## magnesium zinc oxide MgZn5O6 (space group No. 157), +1% biaxial strain in the (10-10) plane
LDA results
volume: 11.4 Å³/atom

## perovskite KZnF3, -1.5% uniaxial strain along [001]
rSCAN results
remark: doubtful
hole mass (harmonic mean over directions): 1.134 m_e

## intermetallic MnFePt2 (space group No. 119), -1% uniaxial strain along [001]
RPBE results
density of states within about 0.2 eV of the Fermi level: 0.645 states/eV per atom
mean Fermi velocity: 3.387 10⁵ m/s
spin polarisation near the Fermi level: 51.69 %
largest spin moment on one atom: 3.552 μB

## tin hafnium oxide SnHf3O8 (space group No. 156)
HSE06@PBE results
calculated band gap: 5.63 eV

## Si2CGe (space group No. 160)
revPBE results
density of states within about 0.2 eV of the Fermi level: 0.220 states/eV per atom
mean Fermi velocity: 5.919 10⁵ m/s

## TiMoN2 (space group P3m1)
PET-OMat-S (machine-learned potential) results
elastic constant C44: 2.29 GPa
Poisson's ratio (Hill average): 0.460

## In2Ga2NAs3 (space group R3m)
PET-OMat-S (machine-learned potential) results
bulk modulus: 62 GPa

## SnSSe (space group P3m1), P3m1 order with 10% unlike pairs
r2SCAN results
calculated band gap: 0.91 eV
lab value: SnSSe (alloy, P-3m1): band gap = 1.59 eV (nanostructure, diffuse reflectance)